First-principles data

r²SCANh gives open-framework Si (Si24) [Cmcm] (+0.8% uniaxial strain along [001]) a calculated band gap of 1.15 eV. Experiment gives unstrained Si (orthorhombic o-Si24 (CAS zeolite type), Cmcm) a band gap of 1.3 eV (quasidirect, approximate).
DFT (LDA) predicts that Al4S4SeTe [C2/m] has a formation energy of -0.54 eV/atom.
SCAN predicts that SrLa₂SnO₆ [R3̄, no. 148] has a hole mass (harmonic mean over directions) of 1.210 m_e.
DFT (r2SCAN) predicts that Cd₃HgSe₄ [Pm, no. 6] (biaxial ε∥ = -3.6%, (100) plane) has a longest distance from Se to its first shell of neighbours of 2.655 Å and a strain normal to the (100) plane of 3.286 %.
DFT (PBEsol) predicts that FeCo₂Rh [C2/m, no. 12] has a volume of 11.6 Å³/atom.
DFT (r2SCAN) gives LuZrSbO₆ [P312, no. 149] a formation energy of -2.95 eV/atom.
HISS gives CaIn₂Sb [P4/mmm, no. 123] (at 1.5 gigapascals) a calculated band gap of 0.00 eV.
hybrid DFT (HSE06) predicts that CoSeCl [C2/m, no. 12] (remark: doubtful: it includes the strain energy of another functional's geometry) has a formation energy of -0.63 eV/atom.
SevenNet-0 (machine-learned potential) gives MgSc3O [Cmmm] a bulk modulus of 76 GPa.
PET-OMat-S (machine-learned potential) predicts that W₂InC [P6₃/mmc, no. 194] has an elastic constant C44 of 76.31 GPa, a Poisson's ratio (Hill average) of 0.309, a longitudinal speed of sound in a polycrystal of 4.659 km/s, a transverse speed of sound in a polycrystal of 2.450 km/s and an elastic Debye temperature of 331.2 K.
hybrid DFT (HSE06) gives GeC [R3m, no. 160] a calculated smallest direct gap of 4.298 eV.
DFT (r2SCAN) gives AgZn2AlTe4 [I-42m] a formation energy of -0.50 eV/atom.
hybrid DFT (HSE06) predicts that BaPb2Te3 [P-3m1] (-0.5% biaxial strain in the (0001) plane) has a lattice constant a of 4.705 Å, a lattice constant c of 11.66 Å, a density of 6.942 g/cm³, a mean distance to the nearest neighbour of 3.313 Å, a shortest distance from Pb to its first shell of neighbours of 3.284 Å and a longest distance from Pb to its first shell of neighbours of 3.285 Å.
DFT (PBEsol) predicts that Ba₄GaTaO₈ [Cmmm, no. 65] has an onset of strong absorption (10 per μm) of 4.204 eV, a reflectance at 589 nm of 15.22 %, a refractive index at 589 nm of 2.279, an extinction coefficient at 589 nm of 0.000, a refractive index at 193 nm of 2.095 and an extinction coefficient at 193 nm of 1.039.
PBEsol+DMFT gives FeNi₅As [P4/mmm, no. 123] (at 5 gigapascals) a largest lasting moment of a d shell in the paramagnet of 2.666 μB and a largest instantaneous moment of a d shell of 2.843 μB.
PET-OMAD-S (machine-learned potential) gives Au3InSnBi [R3] a volume of 22.5 Å³/atom.
DFT (PBEsol) predicts that Mo₃Au [Pm3̄n, no. 223] has a formation energy of 0.12 eV/atom.
hybrid DFT (HSE06) predicts that AgP₃O₈ [C2/m, no. 12] has a volume of 12.6 Å³/atom.
LAK gives TiMoN [I4₁md, no. 109] (under uniaxial strain of -1% in the [110] direction) a density of states within about 0.2 eV of the Fermi level of 0.682 states/eV per atom.
PET-MAD-S 1.6 (machine-learned potential) predicts that CsHgInF₆ [P312, no. 149] has a shear modulus (Hill average) of 7.32 GPa, a Young's modulus (Hill average) of 20.13 GPa, an elastic constant C11 of 48.78 GPa, an elastic constant C12 of 37.46 GPa, an elastic constant C13 of 17.71 GPa and an elastic constant C33 of 25.36 GPa.
DFT (PBEsol) gives rock-salt AlN (under uniaxial strain of +0.75% in the [001] direction) an electron effective mass of 0.39 m_e.
MACE-MPA-0 (machine-learned potential) predicts that V2NbGe2 [P4/mbm] has a lowest optical phonon at the zone centre (negative if imaginary) of 115.5 cm⁻¹.
DFT (PBEsol) gives C₄H₇BrINTe₂ [Cc, no. 9] a hole mass (harmonic mean over directions) of 2.260 m_e.
SOGGA11 gives RbICl₂ [P6₃/mmc, no. 194] a formation energy of -1.03 eV/atom. In experiments on RbICl2 (Pnma), the formation enthalpy is -491.3 kJ/mol, or -1.273 eV/atom (powder, reaction calorimetry with aqueous silver nitrate).